First-principles data

We ran r²SCAN on rhombohedral Rb₂Sr₂W₃O₁₂ (R3̄m, #166) and found that its magnetization M is 0.00 Bohr magnetons per atom.

When WB2Se3S (P3m1) is calculated with rev-vdW-DF2, the magnetization M is 0.00 Bohr magnetons per atom.

When orthorhombic LiMgCd (Pnma, #62) is calculated with r²SCAN, for the best-conducting or the mean polarisation, the lowest plasmon excitation energy (polarization-averaged or polarized along the best-conducting direction) is 8.89 eV.

We ran r²SCAN on orthorhombic SrHfO₃ (Pnma, #62) and found that its atomic volume is 13.7 Å3/atom.

When hexagonal BN (P6₃mc, #186) is calculated with optB86b-vdW, the atomic volume is 8.9 Å3/atom. Experimentally, BN (F-43m) has a volume of 5.91 Å³/atom (diffraction).

When SrAg4As2 (R-3m) (compare: mixture) is calculated with LDA against the same mixture, the LDA energy relative to the mixture of competing phases is 29 meV atom⁻¹.

When tetragonal NaAlTe₂ (I4̄m2, #119) is calculated with r²SCAN+rVV10, the enthalpy of formation is -0.73 eV per atom.

When rhombohedral Li₃Y₂N₃ (R3̄m, #166) (temperature: 300) is calculated with Boltzmann equation in PET-MAD, on a structure that the potential relaxed and DFT didn't, the MLIP-BTE fraction of phonon thermal conductivity arising from intermode tunneling at 300 K is 15 %, the 4ph share of the total scattering rate of heat-carrying phonons at 300 K (phonon BTE with an ML potential) is 17 % and the MFP below which phonons contribute 50% of κ_lat at 300 K (ML potential, BTE) is 11.3 nm.

When orthorhombic Rb₂SnO₂ (P2₁2₁2₁, #19) is calculated with r²SCAN+rVV10, the calculated VBM–CBM gap is 2.53 eV.

We ran r²SCAN on tetragonal LaPdSi₃ (I4mm, #107) and found that its phonon-limited resistivity at 300 K along the most conductive direction (r2SCAN) is 16.42 μΩ-cm, its ρ_max/ρ_min over crystal directions in r2SCAN is 3.41, its ρph(77 K) from Ziman's formula with r2SCAN is 2.91 μΩ-cm, its phonon-limited TCR at 300 K is 0.379 % per K, its Drude relaxation time at 300 K (r2SCAN) is 10.0 fs and its r2SCAN plasma frequency is 4.76 eV.

We ran phonons at Γ and the response to a field (r²SCAN) on trigonal AcAl₂H (P3m1, #156) (temperature: 300, bands: hse06, carriers: holes, doping: 19) and found that its static dielectric constant used in AMSET is 43.3 and its effective phonon energy for polar optical scattering is 42 meV.

When cubic MgRh₂Al (Fm3̄m, #225) is calculated with r²SCAN, the mass density is 7.75 g/cm3, the E_compound − E_competing phases is -13 meV atom⁻¹, the energy of cohesion is 4.94 eV per atom and the N(EF) is 0.27 per eV per atom.

We ran PBEsol on cubic Mg₂NiPd (Fm3̄m, #225) and found that its mass density is 6.06 g/cm3 and its N(EF) is 0.56 per eV per atom.

When orthorhombic ScSeI (Pmmn, #59) is calculated with vdW-DF-cx, the mass density is 4.63 g/cm3 and the E_compound − E_competing phases is 0 meV atom⁻¹.

We ran r²SCAN+rVV10 on tetragonal LiLaBiSb (I4/mmm, #139) and found that its enthalpy of formation is -1.00 eV per atom.

When hexagonal Cs₂TiGe₃O₉ (P6̄c2, #188) is calculated with r²SCAN+rVV10, the atomic volume is 15.2 Å3/atom. Experimentally, Cs2TiGe3O9 (P63/m) has a volume of 15.46 Å³/atom (diffraction).

We ran r²SCAN+rVV10 on KAgI2 (I4/mcm) and found that its atomic volume is 33.4 Å3/atom.

We ran r²SCAN on tetragonal K₂BaBiH (P4/mmm, #123) and found that its mass density is 4.35 g/cm3, its E_compound − E_competing phases is 7 meV atom⁻¹ and its energy of cohesion is 2.34 eV per atom.

We ran r²SCAN on Ti2O2F (I4/mmm) and found that its magnetization M is 0.00 Bohr magnetons per atom.

We ran r²SCAN+rVV10 on Rb2KAu3Sb2 (R-3m) and found that its atomic volume is 31.7 Å3/atom.

We ran the Hubbard-I limit (on PBEsol, with multiplets scaled to measurement) on tetragonal CaNd₃ON₃ (P4/mmm, #123) and found that its f-ion valence in the Hubbard-I approximation is 3 and its valence-band-to-f charge-transfer energy in the Hubbard-I approximation is 4.3 eV.

When hexagonal Zr₆MoPb₂ (P6̄2m, #189) is calculated with PBE, the calculated VBM–CBM gap is 0.00 eV.

When MgOsB4 (Cmmm) is calculated with LDA, the inverse absorption coefficient α⁻¹ at 30.4 nm from time-dependent density functional theory is 36.7 nm, the inverse absorption coefficient α⁻¹ at 58.4 nm from time-dependent density functional theory is 9.1 nm, the TDDFT reflectance at 30.4 nm is 0.90 % and the TDDFT reflectance at 58.4 nm is 27.6 %.

When tetragonal KSbF₆ (P4₂/mcm, #132) is calculated with r²SCAN+rVV10, the magnetization M is 0.00 Bohr magnetons per atom.

We ran r²SCAN+rVV10, for the best-conducting or the mean polarisation on trigonal In₂MoS₂ (P3m1, #156) (wavelength: 633, thickness: 10) (remark: above a zero of ε1 at 2.64 eV that is too damped to count) and found that its lowest plasmon excitation energy (polarization-averaged or polarized along the best-conducting direction) is 9.20 eV.

We ran r²SCAN+rVV10 on Sr2AgS2I2 (I4/mmm) and found that its magnetization M is 0.00 Bohr magnetons per atom.

When LuNiB4 (Cmmm) is calculated with r²SCAN, the magnetization M is 0.00 Bohr magnetons per atom.

We ran r²SCAN on Mg3Pd2Hg (P4/mmm) and found that its mass density is 7.80 g/cm3, its E_compound − E_competing phases is 2 meV atom⁻¹, its energy of cohesion is 2.86 eV per atom and its N(EF) is 0.32 per eV per atom.

We ran r²SCAN on tetragonal CaYPdH₅ (I4mm, #107) and found that its atomic volume is 10.8 Å3/atom.

When monoclinic Se₅S (C2/c, #15) is calculated with rev-vdW-DF2, the mass density is 4.83 g/cm3 and the E_compound − E_competing phases is 65 meV atom⁻¹.

We ran r²SCAN+rVV10 on monoclinic RbTl₂In₂Br₅ (P2, #3) and found that its calculated VBM–CBM gap is 2.25 eV.

We ran r²SCAN on cubic Sc₃HgC (Pm3̄m, #221) and found that its enthalpy of formation is -0.67 eV per atom.